Within PBEsol, wurtzite InSb [P6_3mc] is found to have an a of 4.599 Å, a lattice constant c of 7.566 Å, a density of 5.670 g/cc and a mean nearest-neighbor separation of 2.821 Å. When InSb (P63mc) is measured, a = 4.571, c = 7.522 Å (nanostructure, X-ray diffraction). When InSb (sphalerite, F-43m) is measured, the density is 5.782 g/cm³ (X-ray density).
Within r2SCAN, Nb3W [P4/mmm] is found to have a bulk modulus B of 203 GPa.
rhombohedral Al4C3 (under 4 GPa pressure) was studied in PBEsol, where its elastic modulus C33 equals 397.2 GPa, its elastic modulus C44 equals 107.5 GPa, its Poisson's ratio (Voigt–Reuss–Hill average) equals 0.232, its longitudinal wave speed cL in a polycrystal equals 10.54 km s⁻¹, its aggregate shear-wave velocity VS equals 6.230 km s⁻¹ and its Debye temperature from elastic constants equals 918.1 K.
Within LDA, alpha-B [R-3m] (ε_biax = -1.6% in the (10-10) plane) is found to have an electron effective mass m* of 2.27 m₀. Experiment gives unstrained B (β-rhombohedral, R-3m) an electron mass of 4.5 m_e.
Within r2SCAN, AlNb2Ti [P4/mmm] is found to have a frequency of the lowest Γ-point optical mode (negative values denote imaginary frequencies) of 137.1 cm-1.
Li [Im-3m] was studied in r2SCAN, where its volume per atom equals 21.0 A^3/atom. Measurements on it find a volume of 21.63 Å³/atom (293 K, diffraction).
PtHfSi [F-43m] was studied in PBEsol on HSE06 bands + spin-orbit coupling, where its isotropically averaged electron mobility μe at 300 K equals 57.38 cm² V⁻¹ s⁻¹, its average electron mobility in the strained plane at 300 K equals 57.38 cm² V⁻¹ s⁻¹, its μn (300 K, normal to strain plane) equals 57.38 cm² V⁻¹ s⁻¹, its directionally averaged hole mobility at 300 K equals 125.9 cm² V⁻¹ s⁻¹, its ⟨μh⟩ in the strained plane (300 K) equals 125.9 cm² V⁻¹ s⁻¹ and its μh,⊥ (⊥ to strained plane, T = 300 K) equals 125.9 cm² V⁻¹ s⁻¹.
TaWMoRu [F-43m] was studied in r2SCAN, where its volume per atom equals 15.7 A^3/atom.
cubic RuSe2 was studied in PET-OMAD-S (machine-learned potential) (remark: without LO-TO splitting), where its highest optical phonon frequency at Γ equals 271 cm-1.
TaWMoC2 [R3m] was studied in PBEsol, where its elastic modulus C33 equals 486.0 GPa, its elastic modulus C44 equals 130.2 GPa, its directionally averaged bare plasma frequency equals 4.610 eV, its in-plane Drude plasma frequency equals 4.771 eV, its ħω_p,c equals 4.269 eV and its bulk resistivity × MFP, directional mean equals 11.02 10⁻¹⁶ Ω m².
Within WC, hexagonal close-packed Ti (ε_biax = -0.8% in the (0001) plane) is found to have a volume per atom of 16.7 A^3/atom. When unstrained Ti (P63/mmc) is measured, the volume is 17.64 Å³/atom (diffraction).
MgAg2Cd [Fm-3m] was studied in vdW-DF-C09, where its volume per atom equals 17.9 A^3/atom. Experiment gives MgAg2Cd (Fm-3m) a volume of 18.29 Å³/atom (diffraction).
α-CaF2 was studied in LDA, where its G_Hill equals 47.54 GPa, its aggregate Young's modulus Y (VRH) equals 123.4 GPa, its elastic modulus C11 equals 186.4 GPa, its elastic modulus C12 equals 59.64 GPa and its elastic modulus C44 equals 39.17 GPa. In the lab, CaF2 (Fm-3m) shows a shear modulus of 42 GPa (polycrystal), a Young's modulus of 96 GPa, a C11 of 165 GPa (fluorite, single crystal, 298 K), a C12 of 44.62 GPa (single crystal, 295.5 K) and a C44 of 33.7 GPa (cubic, single crystal).
rock-salt TaC was studied in PBE, where its mean density of states in a window of roughly ±0.2 eV centred on EF equals 0.321 states/eV per atom and its mean Fermi velocity ⟨vF⟩ equals 9.445 10⁵ m/s.
3R-CaSi2 [R-3m] (under 1 GPa pressure) was studied in PBEsol, where its ab-plane electron-phonon resistivity at 300 K equals 39.08 μΩ·cm, its ρph(300 K) along c equals 26.96 μΩ·cm, its electron-phonon coupling strength λ equals 0.166 and its electron mean free path λ (300 K) equals 13.41 nm. In experiments on CaSi2 (3-layer polytype, R-3m) at ambient pressure, the resistivity is 33.2 μΩ cm (polycrystal, 273 K).
LiBGeO4 [I-4] (+1.6% biaxial strain in the (001) plane) was studied in PBEsol, where its volume per atom equals 10.2 A^3/atom. When unstrained LiBGeO4 (I-4) is measured, the volume is 9.99 Å³/atom (diffraction).